First-principles data

## In3MgBa2 (Cm, #8), at a pressure of 0.5 GPa
HSE06 hybrid DFT results
average volume per atom: 32.6 Å3/atom

## AgCsAsCl6 (C2, #5)
r2SCAN+SOC results
remark: doubtful: the average over energy may be far from the value at the Fermi level itself, and can even change the other way
mean density of states in a window of roughly ±0.2 eV centred on EF: 0.579 states/eV per atom

## Ga3CuSc2 (P3m1, #156)
GGA-PBEsol results
elastic constant C33: 147.8 GPa
elastic constant C44: 80.26 GPa
Drude ħω_p (rms average over x, y and z): 2.596 eV
unscreened plasma energy in the basal plane: 2.950 eV
c-axis unscreened plasma energy: 1.679 eV
orientationally averaged ρλ figure of merit: 34.73 10⁻¹⁶ Ω m²

## PtAs (P-3m1, #164)
GGA-PBEsol results
remark: without LO-TO splitting
ω_max(Γ): 250 1/cm

## CuNiAg2 (P4/mmm, #123)
PET-OMat-S (machine-learned potential) results
lowest zone-centre optic mode frequency (negative when imaginary): 98.12 1/cm

## Hf3TeSe2H3I3 (Cm, #8)
SevenNet-l3i5+D3(BJ) (machine-learned potential) results
average volume per atom: 20.2 Å3/atom

## RuLiF6 (P312, #149), +2.4% equibiaxial strain in (0001)
GGA-PBEsol results
lowest zone-centre optic mode frequency (negative when imaginary): 112.0 1/cm

## MgBa2SeO6 (Fm-3m, #225)
DD-RSH-CAM results
computed min. direct gap: 4.175 eV

## HgTl2SnI4 (C2/m)
OFR2 results
electron effective mass m*: 0.29 m₀

## Rb2LiInBr2Cl4 (P-1)
r2SCAN+D4 results
remark: doubtful
hole eff. mass (directional harmonic avg.): 2.078 m₀

## lonsdaleite Ge, uniaxially strained by +1% along [1-100]
GFN1-xTB (tight binding) results
lowest zone-centre optic mode frequency (negative when imaginary): 49.19 1/cm

## In2MgS4 (I-42m, #121)
r2SCAN meta-GGA results
remark: without LO-TO splitting
ω_max(Γ): 343 1/cm

## ZnCoZr (Cmcm, #63), uniaxially strained by -0.8% along [001]
HSE06 hybrid DFT results
mean density of states in a window of roughly ±0.2 eV centred on EF: 0.407 states/eV per atom
total energy per atom referenced to zero strain: 0.547 meV atom⁻¹
σ_uniaxial (tensile > 0): -1.426 GPa

## GaPt3 (Pm-3m, #221), lattice parameters set to Pt3Pb values
WC results
mean density of states in a window of roughly ±0.2 eV centred on EF: 0.846 states/eV per atom
average vF: 3.030 10⁵ m/s

## GaInN2 (R3m, #160), +1% equibiaxial strain in (0001)
r2SCAN meta-GGA results
average volume per atom: 13.7 Å3/atom

## GaHgSTe (P-3m1, #164)
r2SCAN+D3(BJ) results
average volume per atom: 25.4 Å3/atom

## AuZr7 (P4/mmm, #123)
GGA-PBEsol results
computed energy band gap: 0.00 eV

## CdMgS2 (P4/mmm, #123), lattice parameters set to MgCdSe2 values
HSE06 hybrid DFT results
remark: without LO-TO splitting
ω_max(Γ): 218 1/cm

## Ni3Ti2ZrSi3 (P3m1, #156), +3% biaxial strain parallel to (0001), zero out-of-plane strain
GGA-PBEsol results
remark: doubtful
total (electronic + ionic) dielectric constant: 28.6

## Hf2SnSTe3Se2 (P1)
rev-vdW-DF2 results
remark: doubtful: it includes the strain energy of another functional's geometry
enthalpy of formation: -0.83 eV atom⁻¹

## GaAlMg3Se6 (R3m, #160), uniaxially strained by +1.5% along [1-100]
r2SCAN+D3(BJ) results
lowest zone-centre optic mode frequency (negative when imaginary): 23.04 1/cm

## Cd7MgC4 (P-43m, #215)
MACE-MPA-0 (machine-learned potential) results
average volume per atom: 16.9 Å3/atom

## Ni7Ru (Fm-3m, #225)
SevenNet-0 (machine-learned potential) results
enthalpy of formation: 0.04 eV atom⁻¹

## MoNaCsCl6 (P312, #149)
HSE12s results
magnetization M: 0.22 μB per atom

## Ta5Sc (Cmmm, #65)
PET-OMAD-S (machine-learned potential) results
bulk modulus K: 146 GPa

## Al2GaB2P5 (R3m, #160)
r2SCAN meta-GGA results
enthalpy of formation: -0.34 eV atom⁻¹

## Hf4PtPd (P4/mmm)
rev-vdW-DF2 results
mean density of states in a window of roughly ±0.2 eV centred on EF: 0.551 states/eV per atom

## AuLa2LiO2Se2 (P-4m2, #115)
r2SCAN+D4 results
lowest zone-centre optic mode frequency (negative when imaginary): 22.36 1/cm
average electronic part of the relative permittivity: 6.849
static refractive index n(0) averaged over directions: 2.617

## CaY2InS (P4/mmm)
WC results
mean density of states in a window of roughly ±0.2 eV centred on EF: 0.422 states/eV per atom
VRH shear modulus G: 38.29 GPa
Hill-averaged Young's modulus: 95.07 GPa
elastic constant C11: 168.0 GPa
elastic constant C12: 18.18 GPa
elastic constant C13: 12.25 GPa

## Bi4Pt4Ti2Hf (I-42m, #121)
PBE0-1/3+SOC results
computed min. direct gap: 2.381 eV

## TaLaO4 (I4_1/a, #88), at a pressure of 1.5 GPa
r2SCAN meta-GGA results
remark: without LO-TO splitting
ω_max(Γ): 829 1/cm
observed: TaLaO4 (P21/c) at ambient pressure: highest zone-centre phonon = 832 cm⁻¹ (polycrystal, 97.5% dense, infrared reflectivity fit)

## Au (I4/mmm)
optB88-vdW results
average volume per atom: 18.2 Å3/atom
observed: Au (Fm-3m): volume = 16.88 Å³/atom (293 K, diffraction)